DFT results

At the DFT-PBEsol level, FeCo7 in P4/mmm shows a net spin moment of 1.73 Bohr magnetons per atom.
At the PBE+U level, KMnZrF₇ in #63 shows a net spin moment of 0.50 Bohr magnetons per atom.
At the DFT-PBE level, Fe₃Pt₂Ni₃ in #115 shows a net spin moment of 1.42 Bohr magnetons per atom.
At the WC level, YNi5 in P6/mmm (+2% biaxial strain in the (0001) plane) shows a net spin moment of 0.22 Bohr magnetons per atom.
At the DFT-PBEsol level, Ti₃TaCo₈ in #160 (remark: doubtful) shows a net spin moment of 0.07 Bohr magnetons per atom.
According to DFT-PBEsol, Fe3CoPtNi in P4mm (+1% biaxial strain in the (001) plane, other dimensions held) has a net spin moment of 1.82 Bohr magnetons per atom.
At the DFT-PBE level, Li₁₇Ni₃Sn₆ in #157 shows a net spin moment of 0.00 Bohr magnetons per atom.
As measured, unstrained Co (close-packed cubic, Fm-3m) has a saturation moment per atom of 1.7 μB. According to DFT-PBE, Co (cobalt) in #225 (+1.2% (001) biaxial strain) has a net spin moment of 1.67 Bohr magnetons per atom.
At the DFT-PBE level, Mn3RuSi4 in R3 (at 4 GPa) shows a net spin moment of 0.36 Bohr magnetons per atom.
According to DFT (r2SCAN), Li₆TiMn₂F₁₈ in #164 has a net spin moment of 0.22 Bohr magnetons per atom.
According to DFT-PBEsol, RuCoSnAl in #99 (-2% (001) biaxial strain) has a net spin moment of 0.06 Bohr magnetons per atom.
According to DFT-PBE, W₂Fe₄ZnSn in #166 (magnetic ordering: ferromagnetic) has a net spin moment of 0.25 Bohr magnetons per atom.
In experiments on unstrained BaRuO3 (3C cubic perovskite, Pm-3m), the saturation moment per atom is 0.16 μB. At the DFT-PBE level, BaRuO₃ (barium ruthenate) in #65 (at the lattice parameters of SrRuO₃) shows a net spin moment of 0.26 Bohr magnetons per atom.
According to rev-vdW-DF2, MnPS₃ (manganese phosphorus trisulfide) in #12 (-0.75% axial strain in the [010] direction) has a net spin moment of 0.00 Bohr magnetons per atom.
According to PBE+U, Rb₂CrI₆O₁₈ in #2 has a net spin moment of 0.07 Bohr magnetons per atom.
According to DFT-PBE, CdMn2SnO6 in R3 has a net spin moment of 0.80 Bohr magnetons per atom.
As measured, CoPd (alloy, Fm-3m) at ambient pressure has a saturation moment per atom of 1.165 μB (magnetic induction). At the DFT-PBEsol level, CoPd in R-3m (at 6 GPa) shows a net spin moment of 1.07 Bohr magnetons per atom.
According to DFT-PBEsol, Zr6MnTe2 in P-62m has a net spin moment of 0.09 Bohr magnetons per atom.
Experimentally, Ni (bcc, Im-3m) has a saturation moment per atom of 0.52 μB (film, grown on GaAs(100), thickness up to 3.5 nm). According to WC, body-centered cubic nickel (P = 4.5 GPa) has a net spin moment of 0.49 Bohr magnetons per atom.
According to DFT-PBE, VP₂O₇ in #4 (-2.4% (100) biaxial strain) has a net spin moment of 0.10 Bohr magnetons per atom.
At the rVV10 level, FePS₃ (iron phosphorus trisulfide) in #12 shows a net spin moment of 0.78 Bohr magnetons per atom.
At the DFT-PBEsol level, Mn₅O₈ in #12 (-1.2% axial strain in the [010] direction) shows a net spin moment of 0.08 Bohr magnetons per atom.
At the hybrid DFT (HSE06) level, BaMnSb₂ in #139 ((001) plane strained biaxially by +1%, remaining dimensions unchanged) shows a net spin moment of 0.00 Bohr magnetons per atom.
According to DFT-PBEsol, Ba₂RuNbO₆ in #123 (-1.5% (110) biaxial strain) has a net spin moment of 0.10 Bohr magnetons per atom.
According to DFT-PBEsol, FeCoPt in #44 has a net spin moment of 1.57 Bohr magnetons per atom.
At the LDA+U level, NdGa₃ in #221 shows a net spin moment of 0.00 Bohr magnetons per atom.
According to DFT-PBEsol, MnFeGe in #194 has a net spin moment of 0.90 Bohr magnetons per atom.
According to DFT (r2SCAN), YVSe₂Te₂ in #187 has a net spin moment of 0.00 Bohr magnetons per atom.
According to DFT-PBEsol, KZnErH₆ in #156 (remark: not the ground state) has a net spin moment of 0.30 Bohr magnetons per atom.
At the optB88-vdW level, β-titanium shows a net spin moment of 0.00 Bohr magnetons per atom.
According to DFT-PBEsol, CrZrHfN3 in P3m1 has a net spin moment of 0.00 Bohr magnetons per atom.
According to DFT (LDA), FeAu7 in I4/mmm has a net spin moment of 0.00 Bohr magnetons per atom.